First-principles data

Q: What does GGA-PBEsol give for the (100) facet of CoAuSi₂ [Pmn2₁] (7.0 Å thick film)?
A: The surface formation energy is 1.6 J m-2.

Task: estimate the PET-MAD-S 1.6 (machine-learned potential) result for Ge.
Answer: average volume per atom 23 Å3/atom
In experiments on it, the volume is 22.64 Å³/atom (298 K, diffraction).

Task: estimate the GGA-PBEsol result for a neutral vacancy on the N sublattice (V_N) (next to 2 Al, 2 In and 2 Sc) in Sc₂InAl₃N₆ [Cm] (supercell size: 36 atoms, reference: pure elements).
Answer: formation enthalpy 2.9 eV

Task: estimate the PW91 result for the (100) facet of MgZnO₂ [Pmn2₁] (9.8 Å thick film).
Answer: E_vac − E_CBM 3.4 eV

Q: What does r2SCAN meta-GGA give for Hf₂Ta₂NbC₅ [R3̄m]?
A: The lattice parameter a is 3.207 Å and the length of lattice vector c is 39.23 Å.

Q: What does GGA-PBEsol give for a neutral vacancy on the Co sublattice (V_Co) (site 1 of 2) in CaZrCo₄Si₄ [C2/m] (30-site supercell)?
A: The average DOS within approximately ±0.4 eV of the Fermi level is 0.582 states/eV per atom.

Task: estimate the GGA-PBE result for the (010) facet of KLaAl₈ [C2/m] (8.9 Å thick film).
Answer: mean distance to the closest neighbouring atom 2.807 Å, film thickness measured between the outermost atomic centers 7.752 Å and closest atom–atom distance 2.623 Å

Task: estimate the GGA-PBE result for Zn substituting for In in InGa2AlO6 [R3] (1 in 4).
Answer: lattice parameter a 5.112 Å, length of lattice vector c 13.78 Å, average distance from the dopant site to its 6 nearest neighbors 2.163 Å and relative change in volume per atom -1.083 %

Q: What does GGA-PBEsol give for TaNbMoP₃ [R3]?
A: The average DOS within approximately ±0.4 eV of the Fermi level is 0.376 states/eV per atom.

Task: estimate the PBE+D3(BJ) result for As₃P [Cm].
Answer: average volume per atom 21 Å3/atom

Q: What does BLYP give for a (100)-oriented slab of NiPt (slab thickness ca. 9 Å, Miller indices {111} in the underlying cubic lattice, Pd substitution at the outermost Pt positions)?
A: The net magnetic moment μ is 0.5 μB per atom.

Q: What does r2SCAN meta-GGA give for the (110) facet of NaAgO [F4̄3m] (8.1 Å thick film) (remark: doubtful: it includes the strain energy of another functional's geometry)?
A: The surface formation energy is 0.4 J m-2.

Task: estimate the MACE-MPA-0 (machine-learned potential) result for a neutral Si vacancy (site 2 of 4) in Si2CGe [P3m1] (32-atom cell, from the pure elements).
Answer: formation enthalpy 0.0 eV

Q: What does GGA-PBE give for the (110) facet of NiCoPtAl₃ [P4mm] (8.1 Å thick film)?
A: The average DOS within approximately ±0.2 eV of the Fermi level is 0.518 states/eV per atom.

Task: estimate the PBE+D3 result for MgZn3O4 [Cm] (remark: doubtful: it includes the strain energy of another functional's geometry).
Answer: E_form -1.7 eV per atom

Q: What does MS2 give for a Cd atom occupying an Al lattice site (Cd_Al) in Ga₂AlAsSb₂ [P3m1] (sublattice concentration 1/4) (remark: doubtful: it includes the strain energy of another functional's geometry)?
A: The substitution energy is 1.2 eV.

Q: What does r2SCAN meta-GGA give for the (11-20) surface of Cd2HgS2Te [P3m1] (8.6 Å film)?
A: The surface formation energy is 0.2 J m-2.

Q: What does GGA-PBEsol give for the (112̄0) facet of WC-type NbN [P6̄m2] (8.8 Å thick film)?
A: The surface formation energy is 3.2 J m-2.

Q: What does r²SCAN+D3(BJ) give for a (112̄0)-oriented slab of Ga₂PSb (about 8 Å thick, with bismuth in place of the outermost antimony)?
A: The ionisation energy is 4.9 eV.

Task: estimate the HSE06@PBE result for N substituting for O (next to 3 Ga) in GaAlO3 [Cm] (8.33% N) (remark: doubtful).
Answer: computed max. energy gap near E_F 2.862 eV
When GaAlO3 (alloy, R-3c) is measured, the band gap is 6.45 eV (film, XPS energy-loss onset).

Task: estimate the DFT-LDA result for the (0001) surface of Y2O3 [R-3c] (12.7 Å film) (remark: doubtful: it includes the strain energy of another functional's geometry).
Answer: surface formation energy 1.7 J m-2
When Y2O3 (cubic, Ia-3) is measured, the mean surface energy is 1.66 J/m² (surface enthalpy).

Q: What does GGA-PBEsol give for the (001) facet of tetragonal WSi₂ (3.9 Å thick film)?
A: The average DOS within approximately ±0.2 eV of the Fermi level is 1.125 states/eV per atom.

Task: estimate the DFT-LDA result for the (100) surface of Ru3Pt [Imm2] (6.8 Å film).
Answer: computed electronic band gap 0.0 eV

Task: estimate the HSE06 hybrid DFT result for I substituting for Te (3-fold site) in a sheet of GeSb2Se2Te2 (1 in 8) (remark: doubtful).
Answer: vacuum work function 4.7 eV

Q: What does MACE-MPA-0 (machine-learned potential) give for Ti₄Pt₄Si₃Ge [P4̄3m]?
A: The modulus of rigidity (Hill average) is 60.82 GPa, the modulus of elasticity (Hill average) is 163.4 GPa, the highest Gamma-point phonon wavenumber of the calculated cell is 340.1 cm⁻¹, the mixing enthalpy with respect to F4̄3m TiPtGe and F4̄3m TiPtSi is -1.297 meV atom⁻¹, the Poisson's ratio ν_H in the Hill approximation is 0.343 and the longitudinal wave velocity of the polycrystalline aggregate is 5.319 km/s.

Q: What does PET-OMat-S (machine-learned potential) give for the (110) facet of rock-salt PbTe [Fm3̄m] (9.2 Å thick film)?
A: The surface formation energy is 0.2 J m-2.

Task: estimate the DFT-LDA result for the (001) surface of NaIn [Fd-3m] (3.7 Å film).
Answer: vacuum work function 3.0 eV

Q: What does rev-vdW-DF2 give for the (100) facet of FeB-type HfSi [Pnma] (6.8 Å thick film) (remark: doubtful: it includes the strain energy of another functional's geometry)?
A: The surface formation energy is 2.7 J m-2.

Q: What does GGA-PBE give for NaCaLaI₆ [P312]?
A: The m_h* (harmonic average over directions) is 0.871 mₑ, the modulus of rigidity (Hill average) is 7.11 GPa, the modulus of elasticity (Hill average) is 18.64 GPa, the C11 is 24.40 GPa and the C12 is 12.09 GPa.

Q: What does HSE06 hybrid DFT give for a neutral Ga-on-Se antisite in a sheet of GaSe (36-atom cell) (remark: doubtful)?
A: The ionisation energy is 5.0 eV.

Q: What does r²SCAN+rVV10 give for WMoN₂ [P6̄m2]?
A: The computed electronic band gap is 0.0 eV.

Task: estimate the r2SCAN meta-GGA result for the (11-20) surface of ferroelectric LiTaO3 [R3c] (10.4 Å film).
Answer: E_vac − E_CBM 3.1 eV